r2SCAN+U run on MnPbCs2F6 (space group #194) finished: max. atomic moment = 4.21 μB, saturation magnetisation μ_0M_s = 0.00 T, energy by which FM order is favored over the best competing order = -6 meV per magnetic atom
DFT-r2SCAN run on VKS2 (space group #33) finished: max. atomic moment = 1.72 μB, saturation magnetisation μ_0M_s = 0.22 T, abs(P(EF)) = 100 %, energy by which FM order is favored over the best competing order = 31 meV per magnetic atom
DFT-r2SCAN run on PdTlRb2Cl5 (space group #51) finished: max. atomic moment = 0.81 μB, saturation magnetisation μ_0M_s = 0.00 T, energy by which FM order is favored over the best competing order = -95 meV per magnetic atom
r2SCAN+U run on huntite-type gadolinium chromium borate finished: max. atomic moment = 6.90 μB, saturation magnetisation μ_0M_s = 0.95 T, energy by which FM order is favored over the best competing order = 2 meV per magnetic atom
DFT-r2SCAN run on Tl5Pd2F13 (space group Cmmm) finished: max. atomic moment = 1.24 μB, saturation magnetisation μ_0M_s = 0.00 T, energy by which FM order is favored over the best competing order = -329 meV per magnetic atom
r2SCAN+rVV10 run on europium telluride (space group #194) finished: max. atomic moment = 6.91 μB, saturation magnetisation μ_0M_s = 1.16 T, abs(P(EF)) = 100 %, energy by which FM order is favored over the best competing order = 10 meV per magnetic atom; vs experiment: EuTe (NaCl type, Fm-3m): ordered moment 6.94 μB (for Eu, extrapolated to 0 K)
DFT-PBE run on wurtzite-stannite MnCu2SiS4 finished: max. atomic moment = 3.98 μB, saturation magnetisation μ_0M_s = 0.00 T, energy by which FM order is favored over the best competing order = -12 meV per magnetic atom; vs experiment: ordered moment 4.1 μB (for Mn, give or take 0.1, at 2 K, by neutron diffraction, on a powder)
DFT-r2SCAN run on GaFe3N4 (space group #121) finished: max. atomic moment = 3.27 μB, saturation magnetisation μ_0M_s = 0.00 T
DFT-r2SCAN run on ZnFe4Ti2 (space group #191) finished: max. atomic moment = 2.74 μB, saturation magnetisation μ_0M_s = 0.78 T, abs(P(EF)) = 32 %
r2SCAN+U run on CuMnO3 (space group P-1) finished: max. atomic moment = 2.60 μB, saturation magnetisation μ_0M_s = 0.48 T
DFT-r2SCAN run on FeMoP (space group #62) finished: max. atomic moment = 0.44 μB, saturation magnetisation μ_0M_s = 0.00 T, abs(P(EF)) = 0.0 %, energy by which FM order is favored over the best competing order = -4 meV per magnetic atom
r2SCAN+U run on Cr5MnO16 (space group #2) finished: max. atomic moment = 2.55 μB, saturation magnetisation μ_0M_s = 0.04 T, energy by which FM order is favored over the best competing order = -10 meV per magnetic atom
r2SCAN+U run on TiFeMn2O6 (space group #1) finished: max. atomic moment = 4.06 μB, saturation magnetisation μ_0M_s = 0.44 T, energy by which FM order is favored over the best competing order = -80.2 meV per magnetic atom
DFT-PBE run on Ir3Fe10Y5 (space group #12) finished: max. atomic moment = 2.39 μB, saturation magnetisation μ_0M_s = 0.87 T, abs(P(EF)) = 12 %, energy by which FM order is favored over the best competing order = 5 meV per magnetic atom
DFT-PBE run on NiEr2BaO5 (space group #71) (remark: 4f moments left out) finished: max. atomic moment = 1.38 μB, saturation magnetisation μ_0M_s = 0.00 T, energy by which FM order is favored over the best competing order = -146 meV per magnetic atom; vs experiment: ordered moment 7.9 μB (for Er, 4 K, neutron powder diffraction)
DFT-r2SCAN run on FeInO4H2 (space group #9) finished: max. atomic moment = 3.82 μB, saturation magnetisation μ_0M_s = 0.00 T, energy by which FM order is favored over the best competing order = -126 meV per magnetic atom
r2SCAN+U run on FeNa2CsF6 (space group #148) finished: max. atomic moment = 4.10 μB, saturation magnetisation μ_0M_s = 0.00 T, energy by which FM order is favored over the best competing order = -1 meV per magnetic atom
DFT-PBE run on HfCrB4 (space group Cmmm) finished: max. atomic moment = 0.71 μB, saturation magnetisation μ_0M_s = 0.00 T, abs(P(EF)) = 0.0 %, energy by which FM order is favored over the best competing order = -28 meV per magnetic atom
DFT-r2SCAN run on Sn2CoScLi4 (space group #160) finished: max. atomic moment = 1.71 μB, saturation magnetisation μ_0M_s = 0.00 T, abs(P(EF)) = 0.0 %, energy by which FM order is favored over the best competing order = -3 meV per magnetic atom
DFT-PBE run on Cs4EuMgTe4 (space group I222) finished: max. atomic moment = 6.86 μB, saturation magnetisation μ_0M_s = 0.16 T, energy by which FM order is favored over the best competing order = 0.0 meV per magnetic atom
DFT-r2SCAN run on ReScBa2O6 (space group #225) finished: max. atomic moment = 0.86 μB, saturation magnetisation μ_0M_s = 0.00 T, abs(P(EF)) = 0.0 %, energy by which FM order is favored over the best competing order = -14.8 meV per magnetic atom; vs experiment: ordered moment 0.52 μB (powder, for Re, 6 K, elastic neutron scattering)
DFT-r2SCAN run on Ba3La2Cu4O11 (space group I4mm) finished: max. atomic moment = 0.52 μB, saturation magnetisation μ_0M_s = 0.00 T, abs(P(EF)) = 0.0 %, energy by which FM order is favored over the best competing order = -13 meV per magnetic atom
DFT-PBE run on CuEuAs (space group #109) finished: max. atomic moment = 6.75 μB, saturation magnetisation μ_0M_s = 1.28 T, abs(P(EF)) = 100 %, energy by which FM order is favored over the best competing order = 25 meV per magnetic atom; vs experiment: CuEuAs (P63/mmc): ordered moment 6.95 μB (for Eu, at 1.5 K, by neutron diffraction, on a powder); CuEuAs (hexagonal BeZrSi-type, P63/mmc): saturation moment per atom 2.353 μB (single crystal, in a saturating field, 2 K, magnetometry)
r2SCAN+rVV10 run on CoI2 (space group P42/nmc) finished: max. atomic moment = 2.39 μB, saturation magnetisation μ_0M_s = 0.00 T, energy by which FM order is favored over the best competing order = -68 meV per magnetic atom